First-principles data

CO₂ (Pbcn) by HSE06+D3 => calculated band gap 8.35 eV
CdO (Fm3̄m), -0.8% biaxial strain in the (001) plane by SevenNet-l3i5 (machine-learned potential) => volume 13.6 Å³/atom; vs observed: unstrained CdO (Fm-3m): volume 12.94 Å³/atom (diffraction)
C₁₆H₂₂Br₆F₂N₂Sn (P1̄) by r2SCAN+D3(BJ) (remark: doubtful: two programs disagree under rVV10) => hole mass (harmonic mean over directions) 4.516 m_e
Pb₄TaNbO₉ (P3c1) by r2SCAN => mean electron effective mass 0.76 m_e
C₄Se₆ (P2₁/c) by PBEsol0 => calculated band gap 2.45 eV
O (P4₁2₁2), at 6 GPa by HSE06+D3(BJ) => calculated band gap 2.41 eV
CoPt₃ (P4/mmm) by PET-OMat-S (machine-learned potential) => shear modulus (Hill average) 79.13 GPa, Young's modulus (Hill average) 210.1 GPa, elastic constant C11 374.5 GPa, elastic constant C12 102.1 GPa, elastic constant C13 153.8 GPa, elastic constant C33 263.9 GPa
LuPdAl (Pnma) by r2SCAN => longest distance from Pd to its first shell of neighbours 3.009 Å